Computed values

Compound	Space group	Functional	Atomic volume [Å3/atom]	measured
Zr4TeS7	Cm	r2SCAN+D3(BJ)	24.3	-
tellurium	Pm-3m, cubic	SevenNet-0 (machine-learned potential)	32.7	Te (P3221): volume = 33.77 Å³/atom (diffraction)
Hf3ZrO8 (hafnium zirconium oxide)	I-42m, tetragonal	WC	11.0	-
WRu2Si	P4/mmm	MACE-MPA-0 (machine-learned potential)	13.7	-
Ti6CuAlGa intermetallic	P-6, hexagonal	PBEsol	15.8	-
AlPTe2Se2	P1, triclinic	HSE06	30.8	-
LaYCu2Hf4N8	Amm2	HISS	12.2	-
NaAlSe2 (sodium aluminum selenide)	C2/m, monoclinic	HSE06	31.3	NaAlSe2 (C2/c): volume = 24.88 Å³/atom (diffraction)
Pd7Au2 intermetallic	C2/m, monoclinic	PBEsol	15.1	-
Ta3Au2 intermetallic	I4/mmm, tetragonal	r²SCAN	17.6	-
In2KRbSb2H2	Pm, monoclinic	PBEsol	28.8	-
RhNi2Te6 (rhodium nickel telluride)	P-31m, trigonal	r2SCAN+rVV10	23.2	-
Zr12Al5InN6 (zirconium aluminum indium nitride)	P-62m, hexagonal	PET-OMat-S (machine-learned potential)	16.8	-
PoS2	Fm-3m, cubic	PBEsol	23.9	-
Sc4MoWO12 (scandium molybdenum tungsten oxide)	Amm2, orthorhombic	PET-OMAD-S (machine-learned potential)	12.0	-
zircon-type CrTmO4	-	PBEsol	12.9	volume = 12.74 Å³/atom (diffraction)